Computed values

When Pb4S2SeTe in P2/m (-1.5% biaxial (001) strain at constant perpendicular cell length) is calculated with optB88-vdW, the energy relative to the unstrained cell is 4.761 meV/atom and the mean in-plane stress, positive in tension is -1.775 GPa.

We ran GFN1-xTB (tight binding) on karrooite (MgTi2O5) in Cmcm (at 6 GPa) and found that its computed smallest direct gap is 1.786 eV. Experiment gives MgTi2O5 (Cmcm) at ambient pressure a band gap of 3.6 eV (298 K).

When a sheet of ZrSnSe4 (+0.8% biaxial strain in its plane) is calculated with DFT-PBEsol, the density of states within about 0.2 eV of the Fermi level is 0.203 states/eV per atom.

We ran DFT-PBEsol on HfTa4W2C7 in R3m (-0.75% biaxial strain in the (0001) plane) and found that its density of states within about 0.4 eV of the Fermi level is 0.328 states/eV per atom, its energy relative to the unstrained cell is 2.288 meV/atom and its mean in-plane stress, positive in tension is -4.463 GPa.

We ran GLLB-SC on Ga2AlN3 in P3m1 (+4.5% shear strain between [1-100] and [0001]) and found that its computed band gap is 3.4 eV. When Ga2AlN3 (alloy, P63mc) is measured, the band gap is 4.09 eV (film, photoluminescence peak).

When LuF3 in P-3m1 (at 12 GPa) is calculated with HSE06@PBE, the computed band gap is 10.1 eV.

When HfNi6Ge4Si2 in P6/mmm is calculated with DFT-PBE, the largest spin moment on one atom is 0.000 μB.

When ZrSe2 in P4_2/nmc is calculated with DFT (r2SCAN), the computed smallest direct gap is 0.833 eV. Experimentally, ZrSe2 (P-3m1) has a smallest direct gap of 1.61 eV.

When zinc-blende BeS in F-43m is calculated with DFT-PBEsol (remark: without LO-TO splitting), the highest zone-center phonon frequency is 576 cm-1.

We ran PBE+D3(BJ) on NbWSSe3 in P3m1 (+1% biaxial strain in the (0001) plane, other dimensions held) and found that its mean distance to the nearest neighbour is 2.529 Å, its shortest distance from Se to its first shell of neighbours is 2.558 Å and its longest distance from Se to its first shell of neighbours is 2.581 Å.

When Sc2InAlN4 in P2/m is calculated with DFT (r2SCAN), the mean electron effective mass is 0.52 m_e.

We ran DFT-PBEsol on a 2D form of CuTeMoO6 (remark: doubtful) and found that its hole mass (harmonic mean over directions) is 1.588 m_e.

We ran DFT-PBE on HfSiO4 in Cmmm (ε_biax = -1.2% in the (001) plane) and found that its longest distance from Hf to its first shell of neighbours is 2.088 Å and its strain normal to the (001) plane is 0.806 %.

We ran MACE-MPA-0 (machine-learned potential) on KBiZr2O6 in C2/m and found that its bulk modulus is 87 GPa.

We ran PET-OMAD-S (machine-learned potential) on 2H-Ge and found that its shear modulus (Hill average) is 41.93 GPa, its Young's modulus (Hill average) is 102.1 GPa, its elastic constant C11 is 120.2 GPa, its elastic constant C12 is 33.39 GPa, its elastic constant C13 is 26.67 GPa and its elastic constant C33 is 127.7 GPa. Experiment gives Ge (Fd-3m) a Young's modulus of 131.1 GPa (298 K). Experiment gives Ge (cubic, Fd-3m) a shear modulus of 53.82 GPa (298 K).

We ran PBE+U on Ni2BiVO6 in Cmcm and found that its net magnetic moment is 0.0 μB/atom.

We ran MACE-MPA-0 (machine-learned potential) on TaP in P-6m2 (fixed MoP cell) and found that its lowest optical phonon at the zone centre (negative if imaginary) is 318.6 cm⁻¹.

When inverse Heusler Mn2CoAl in F-43m (ε_biax = +1.6% in the (001) plane) is calculated with MACE-MPA-0 (machine-learned potential), the volume is 12 Å³/atom.

When a 2D form of Sb2SeTe2 is calculated with HSE06@PBE (remark: doubtful), the electron affinity is 4.4 eV.

We ran rigid-ion Morse (force field) on orthorhombic Ba2SiO4 in Pnma (ε_biax = +1.5% in the (010) plane) and found that its volume is 17 Å³/atom. Measurements on unstrained Ba2SiO4 (Pnma) find a volume of 15.84 Å³/atom (diffraction).

When Li6PdV2F18 in C2 is calculated with PBE+U, the volume is 11 Å³/atom.

When ZrGeO4 in R-3m is calculated with DFT-PBEsol, the mean electron effective mass is 0.80 m_e.

We ran DFT-PBEsol on CrNbS4 in Cmmm (+2% uniaxial strain along [001]) and found that its longest distance from Cr to its first shell of neighbours is 2.353 Å and its mean transverse strain is -0.502 %.

When In4GaP3As2 in R3m (ε_biax = -2.4% in the (0001) plane) is calculated with DFT-PBEsol, the lattice constant a is 4.055 Å, the lattice constant c is 51.78 Å, the density is 5.213 g/cm³, the mean distance to the nearest neighbour is 2.500 Å, the shortest distance from As to its first shell of neighbours is 2.442 Å and the longest distance from As to its first shell of neighbours is 2.615 Å.

When CdHg2S3 in Imm2 is calculated with mBJ, the mean electron effective mass is 0.15 m_e.

When FeSbAsS in P4/nmm is calculated with DFT-PBEsol, the net magnetic moment is 0.5 μB/atom.

When RbW2O6 in Fm-3m is calculated with DFT-PBEsol, the density of states within about 0.2 eV of the Fermi level is 0.145 states/eV per atom.

We ran DFT-PBE on β-Si3N4 (under uniaxial strain of +2.25% in the [0001] direction) and found that its energy relative to the unstrained cell is 7.773 meV/atom and its uniaxial stress, positive in tension is 10.33 GPa.

We ran rSCAN on Sc2AlGaO6 in Cm (ε_biax = -1.2% in the (010) plane) (remark: doubtful) and found that its hole mass (harmonic mean over directions) is 1.789 m_e.

When Ga2Al3P3As2 in R3m (-0.75% biaxial strain in the (0001) plane) is calculated with DFT-PBE, the strain normal to the (0001) plane is 0.359 %.

When Pb2AlNbO6 in P4/mmm is calculated with DFT-PBE (remark: doubtful), the mean electron effective mass is 0.42 m_e.

When KCu4Se3 in P4/mmm (under uniaxial strain of -1.2% in the [100] direction) is calculated with DFT (r2SCAN), the lattice constant c is 9.944 Å, the density is 5.697 g/cm³, the mean distance to the nearest neighbour is 2.553 Å, the shortest distance from Cu to its first shell of neighbours is 2.410 Å, the longest distance from Cu to its first shell of neighbours is 2.788 Å and the mean transverse strain is 0.363 %. In experiments on unstrained KCu4Se3 (P4/mmm), a = 4.019, c = 9.72 Å.